barbosalite (Fe3(PO4)2(OH)2): theory against experiment

### Density
| source | value | notes |
|---|---|---|
| r2SCAN+U | 3.63 g/cm³ | calculated |
| expt. | 3.6 g/cm³ | barbosalite |

### Volume
| source | value | notes |
|---|---|---|
| r2SCAN+U | 10.53 Å³/atom | calculated |
| expt. | 10.50 Å³/atom | 110 K, diffraction |